Calculated properties

V2H (space group C222, orthorhombic) / PET-MAD-S 1.6 (machine-learned potential) (remark: without LO-TO splitting) / highest Γ-point phonon frequency: 1479 1/cm
Ba2AlSbO6 (space group P4/mmm, tetragonal) / PBE (remark: without LO-TO splitting) / highest Γ-point phonon frequency: 637 1/cm
S (space group P3_221, trigonal) / PET-MAD-S 1.6 (machine-learned potential) (remark: doubtful: it relaxed to a cell whose proportions differ from the given one's by over 8%; without LO-TO splitting) / highest Γ-point phonon frequency: 466 1/cm; vs measured: S (orthorhombic (rhombic), Fddd): highest zone-centre phonon 473 cm⁻¹ (polycrystal, 300 K, Raman-active Ag internal mode, Raman scattering)
HgBe3S2Te2 (space group P3m1) / PET-OMat-S (machine-learned potential) (remark: doubtful: it relaxed to a cell whose proportions differ from the given one's by over 8%; without LO-TO splitting) / highest Γ-point phonon frequency: 692 1/cm
A-type La2O3, biaxially strained by -1.5% in the (0001) plane / PBE+D3(BJ) (remark: without LO-TO splitting) / highest Γ-point phonon frequency: 439 1/cm; vs measured: unstrained La2O3 (P-3m1): highest zone-centre phonon 408 cm⁻¹ (single crystal, Raman spectroscopy)
BaSrSn2S6 (space group Imm2) / MACE-MPA-0 (machine-learned potential) (remark: without LO-TO splitting) / highest Γ-point phonon frequency: 294 1/cm
rock-salt HfC (space group Fm-3m), -3% uniaxial strain along [001] / MACE-MPA-0 (machine-learned potential) (remark: without LO-TO splitting) / highest Γ-point phonon frequency: 477 1/cm
Tl3AsSe3 (space group R3m, rhombohedral), +2% equibiaxial strain in (10-10), other strain components zero / PBE (remark: without LO-TO splitting) / highest Γ-point phonon frequency: 230 1/cm
2H-GaSb, biaxially strained by +1% in the (0001) plane / r2SCAN (remark: without LO-TO splitting) / highest Γ-point phonon frequency: 223 1/cm; vs measured: unstrained GaSb (zinc blende, F-43m): highest zone-centre phonon 225.6 cm⁻¹ (Raman scattering)
rock-salt ScN, biaxially strained by -1% in the (001) plane / PET-OMat-S (machine-learned potential) (remark: without LO-TO splitting) / highest Γ-point phonon frequency: 309 1/cm; vs measured: ScN (Fm-3m): highest zone-centre phonon 340.7 cm⁻¹ (film, spectroscopic ellipsometry)
cubic BaCl2 (space group Fm-3m) / PBEsol (remark: without LO-TO splitting) / highest Γ-point phonon frequency: 164 1/cm
beta-Si3N4 (space group P6_3/m, hexagonal) / PBEsol (remark: without LO-TO splitting) / highest Γ-point phonon frequency: 1043 1/cm; vs measured: highest zone-centre phonon 1047 cm⁻¹ (Raman)
HfSeTe, 2D slab / PET-OMAD-S (machine-learned potential) (remark: without LO-TO splitting) / highest Γ-point phonon frequency: 207 1/cm
Na6S5O (space group P31m, trigonal) / PBEsol (remark: without LO-TO splitting) / highest Γ-point phonon frequency: 675 1/cm
Pd4GeSi3 (space group Pm, monoclinic) / SevenNet-l3i5 (machine-learned potential) (remark: without LO-TO splitting) / highest Γ-point phonon frequency: 329 1/cm
PdMg4 (space group Ccce, orthorhombic) / PBEsol (remark: without LO-TO splitting) / highest Γ-point phonon frequency: 275 1/cm